Calculated properties

We ran Stillinger-Weber (force field) on Cd2ZnS2Se in P3m1 and found that its Voigt–Reuss–Hill shear modulus is 37.76 GPa, its E_Hill is 95.28 GPa, its elastic modulus C11 is 120.1 GPa, its elastic modulus C12 is 42.93 GPa, its elastic modulus C13 is 37.41 GPa and its elastic modulus C33 is 124.1 GPa.
We ran HSE06 on cubic PbHfO3 in Pm-3m and found that its theoretical VBM–CBM gap is 3.54 eV. Experimentally, PbHfO3 (perovskite, Pbam) has a band gap of 3.4 eV (optical measurement).
We ran HSE06@PBE on rhombohedral GaInSSe in R3m (-0.8% (0001) biaxial strain) and found that its theoretical minimum direct energy gap is 1.558 eV.
We ran r2SCAN+D4 on a nanosheet of In2SeS (+2.4% equibiaxial in-plane strain) (remark: doubtful) and found that its electron affinity is 4.53 eV.
When tetragonal SbTe4 in P4/mcc (-2.25% (001) biaxial strain) is calculated with revPBE (remark: doubtful), the DOS near EF (about ±0.2 eV) is 0.292 states/eV per atom.
We ran HSE06@PBE on β-gallium oxide and found that its theoretical VBM–CBM gap is 4.01 eV. Experiment gives it a band gap of 4.8 eV (β, 298 K).
We ran PBEsol on tetragonal ZrHfSe4 in I-4m2 (uniaxial strain ∥ [001]: +3%) (remark: without LO-TO splitting) and found that its highest Γ-point phonon frequency is 209 cm^-1.
When orthorhombic Zn5MgO6 in C222 (uniaxial strain ∥ [001]: -3%) is calculated with PBEsol, the electron effective mass is 0.18 m0.
When tetragonal TiZrSe4 in I-4m2 is calculated with PET-OMat-S (machine-learned potential), the atomic volume is 25.5 Å^3/atom. Measurements on TiZrSe4 (P2/m) find a volume of 23.13 Å³/atom (diffraction).
When tetragonal MoSiC2 in P-4m2 (+3% (001) biaxial strain) is calculated with AM05, the atomic volume is 11.9 Å^3/atom.
When SnSi4C5 in Imm2 (-0.5% biaxial strain in the (001) plane) is calculated with LDA, the mh* (harmonic average over directions) is 0.587 m0.
When cubic SnPd2Ag in F-43m is calculated with SCAN, the atomic volume is 16.6 Å^3/atom.
When tetragonal Ti2PbBaO6 in P4/mmm is calculated with SevenNet-0 (machine-learned potential), the atomic volume is 12.8 Å^3/atom.
We ran GW (G₀W₀@LDA) on BN in F-43m (+1.5% uniaxial strain along [111]) and found that its theoretical minimum direct energy gap is 10.60 eV. Experiment gives BN (hexagonal (h-BN), P63/mmc) a smallest direct gap of 6.4 eV (film, 300 K, photocurrent spectroscopy).
We ran PBEsol on triclinic Al2GaInN4 in P1 and found that its formation enthalpy is -0.83 eV atom⁻¹.
We ran PBE on rhombohedral InGaO3 in R3c (-1.5% (0001) biaxial strain) and found that its energy difference ΔE with respect to the unstrained lattice is 6.280 meV per atom and its mean in-plane normal stress in the tension-positive convention is -5.657 GPa.
We ran PBE on CdHgAsI in R3m (+1.5% biaxial strain in the (11-20) plane) and found that its atomic volume is 36.0 Å^3/atom.
We ran HSE06 on hexagonal ZrSi2C3 in P63mc and found that its theoretical minimum direct energy gap is 1.312 eV.
When orthorhombic sodium hydrosulfide in Pbcm is calculated with PBEsol (remark: doubtful), the mh* (harmonic average over directions) is 0.775 m0.
We ran revPBE on body-centered cubic silver and found that its average Fermi velocity is 13.94 10⁵ m/s, its elastic modulus C11 is 84.74 GPa, its elastic modulus C12 is 88.23 GPa and its elastic modulus C44 is 57.89 GPa.
When orthorhombic MoZr3N4 in Cmmm is calculated with PBE, the DOS near EF (about ±0.2 eV) is 0.314 states/eV per atom.
When rhombohedral SnHfZn2O6 in R3 is calculated with SevenNet-l3i5 (machine-learned potential) (remark: without LO-TO splitting), the highest Γ-point phonon frequency is 698 cm^-1.
We ran PBE+D3(BJ) on Sn4S3Se5 in Cm (-1% biaxial strain in the (100) plane) and found that its mh* (harmonic average over directions) is 0.456 m0, its energy difference ΔE with respect to the unstrained lattice is 1.939 meV per atom and its mean in-plane normal stress in the tension-positive convention is -1.289 GPa.
We ran PBE on Ti2Sn3O10 in P42/mnm and found that its mh* (harmonic average over directions) is 1.594 m0, its Voigt–Reuss–Hill shear modulus is 92.99 GPa, its E_Hill is 239.2 GPa, its energy relative to the Cmm2 ordering is -5.349 meV per atom and its VRH Poisson's ratio is 0.286.
We ran r2SCAN+rVV10 on tetragonal cadmium oxide in P42/mnm (remark: doubtful: the gap is so narrow that the bands may be crossed or inverted) and found that its theoretical minimum direct energy gap is 0.059 eV. Experiment gives CdO (Fm-3m) a smallest direct gap of 2.29 eV (polycrystal, Burstein-shifted, degenerate n-type, 0.9-1.6e20 electrons per cm3, photocurrent quantum-yield spectra).
When beta-Nb2N in P-31m is calculated with PBE (remark: doubtful: the k-mesh, or the interpolation on it, may be too coarse), the DOS near EF (about ±0.2 eV) is 0.385 states/eV per atom.
When hexagonal close-packed nickel is calculated with r²SCAN, the DOS near EF (about ±0.2 eV) is 1.509 states/eV per atom, the spin polarisation in the vicinity of the Fermi level is -81.26 %, the largest local spin magnetic moment μ_spin is 0.808 μ_B and the energy relative to fcc is 47.94 meV per atom. When Ni (Fm-3m) is measured, the ordered moment is 0.6 μB (for Ni, reduced to saturation at 0 K).
We ran GLLB-SC on cubic cuprous oxide in Pn-3m (+1.6% (110) biaxial strain) and found that its theoretical minimum direct energy gap is 0.905 eV. In experiments on unstrained Cu2O (cuprite, simple cubic, Pn-3m), the band gap is 2.12 eV (300 K, time-resolved two-photon photoemission).
We ran PBEsol on tetragonal Ta2BaLi2O7 in I4/mmm (uniaxial strain ∥ [110]: -0.75%) and found that its atomic volume is 12.0 Å^3/atom.
When rhombohedral antimony selenide is calculated with PBE+D3(BJ), the atomic volume is 26.2 Å^3/atom. In the lab, Sb2Se3 (Pnma) shows a volume of 27.09 Å³/atom (diffraction).
When trigonal Ti3Sr2BaO9 in P-3m1 is calculated with MACE-MPA-0 (machine-learned potential), the frequency of the lowest Γ-point optical mode (negative values denote imaginary frequencies) is -161.5 cm^-1.
We ran PBEsol on trigonal Ga3NAsSb in P3m1 and found that its formation enthalpy is 0.04 eV atom⁻¹.